Computed values

We ran G0W0 from HSE06 on the lead oxide Pb3O4 in P42/mbc, No. 135 (with r2SCAN cell and atomic positions) and found that its calculated E_g (direct) is 2.88 eV.
We ran revTPSS on NiSO4·H2O in C2/c and found that its ΔE_f is -1.06 eV per atom.
When the cesium gadolinium mercury selenide CsGdHgSe3 in Cmcm, No. 63 (using the r2SCAN-rVV10 relaxed structure) is calculated with CAM-B3LYP, the calculated band gap is 4.86 eV. In experiments on CsGdHgSe3 (Cmcm), the band gap is 2.53 eV (orthorhombic, single crystal, (001) face).
We ran MS2 on chalcanthite (CuSO4·5H2O) and found that its magnetization M is 0.05 Bohr magnetons per atom.
We ran r2SCANh on double perovskite Ca2AlNbO6 and found that its calculated band gap is 4.93 eV.
We ran RPBE on tetragonal zircon BiVO4 in I41/amd and found that its volume is 15.2 A^3/atom. Measurements on it find a volume of 14.63 Å³/atom (diffraction).
We ran DFT-r2SCAN on GdRu2 intermetallic in P63/mmc, No. 194 and found that its ΔE_f is -0.26 eV per atom. Experiment gives it a formation enthalpy of -65.1 kJ/mol (powder, direct synthesis calorimetry).
When Au in Fm-3m is calculated with optB86b-vdW, the isotropic shear modulus is 21.1 GPa, the E_iso is 60.5 GPa, the Poisson's ratio of a randomly oriented polycrystal is 0.436, the elastic constant C11 is 172 GPa, the elastic constant C12 is 149 GPa and the elastic constant C13 is 149 GPa. Experimentally, it has a shear modulus of 27 GPa (fcc), a Young's modulus of 82.7 GPa (fcc), a Poisson's ratio of 0.42, a C11 of 190 GPa and a C12 of 163.8 GPa (fcc, single crystal, 298 K).
We ran LAK on BaZnOS in Cmcm, No. 63 (with r2SCAN cell and atomic positions) and found that its calculated band gap is 2.90 eV. As measured, it has an optical gap of 3.9 eV (give or take 0.3, at an unstated temperature, by diffuse-reflectance spectroscopy).
When 1T-TiS2 is calculated with SCAN, the volume is 19.7 A^3/atom. As measured, it has a volume of 19.14 Å³/atom (diffraction).
When Li2B4O7 in I41cd, No. 110 is calculated with r2SCAN+D3, the low-frequency dielectric constant is 6.9. Experiment gives Li2B4O7 (I41cd) a static permittivity of 8.2 (single crystal, surface-wave substrate).
When the cadmium antimonide CdSb in Pbca, No. 61 is calculated with rVV10, the volume is 30.8 A^3/atom. As measured, it has a volume of 28.46 Å³/atom (diffraction).
When LiEuPSe4 in Ama2, No. 40 is calculated with LAK, the ΔE_f is -1.00 eV per atom.
We ran DFT-r2SCAN on the lithium magnesium vanadium oxide LiMgVO4 in Cmcm, No. 63 and found that its ΔE_f is -2.73 eV per atom.
We ran r2SCAN0 on CePO4 in P21/c, No. 14 and found that its magnetization M is 0.17 Bohr magnetons per atom.
When inverse spinel MgFe2O4 in Imma, No. 74 is calculated with HSEsol, the local spin moment on Fe is 3.95 μ_B. When MgFe2O4 (spinel, Fd-3m) is measured, the ordered moment is 2.48 μB (for Fe, Fe3+ on octahedral B site, 14 mol% Mg on A sites, neutron diffraction).
When wurtzite InN in P63mc, No. 186 is calculated with BEEF-vdW, the ΔE_f is 0.15 eV per atom. When InN (P63mc) is measured, the formation enthalpy is -4.1 kcal/mol (298.15 K).
When the manganese zinc arsenide Mn2ZnAs2 in P-3m1, No. 164 is calculated with DFT-PBEsol, the local spin moment on Mn is 2.85 μ_B.
When the barium zinc fluoride BaZnF4 in Cmc21, No. 36 is calculated with HSE06+D3, Reuss's bound, as under hydrostatic pressure, the bulk modulus K is 59 GPa.
We ran vdW-DF2 on La2O2(SO4) in C2/c, No. 15 and found that its longitudinal sound velocity is 5.40 km/s, its shear-wave speed is 2.73 km/s and its T_D is 371 K. When La2O2(SO4) (C2/c) is measured, the Debye temperature is 360 K (powder, calorimetric, common value for Y, La and Eu compounds, +/-50 K, heat-pulse calorimetry).
We ran r2SCAN-L on Sm4GaSbS9 in Aea2, No. 41 and found that its lattice constant a is 13.690 Å, its cell length b is 14.075 Å and its unit-cell edge length c is 14.314 Å. When it is measured, a = 13.64, b = 13.983, c = 14.166 Å (293 K, diffraction, on the paper's own axes).
We ran revPBE on cubic Sc2O3 in Ia-3 and found that its volume is 12.3 A^3/atom. In the lab, it shows a volume of 11.89 Å³/atom (296 K, diffraction).
When CsSCN in Pnma is calculated with vdW-DF-cx, the longitudinal sound velocity is 2.51 km/s, the shear-wave speed is 1.27 km/s and the T_D is 138 K. In experiments on it, the Debye temperature is 132 K (from elastic constants, from room-temperature ultrasonic elastic constants).
When B1 MnO is calculated with PBE0, the highest Γ-point phonon frequency including LO-TO splitting is 545 cm-1 and the ν_LO(Γ) is 545 cm-1. When it is measured, the zone-centre LO phonon is 552 cm⁻¹ (infrared reflectivity oscillator fit).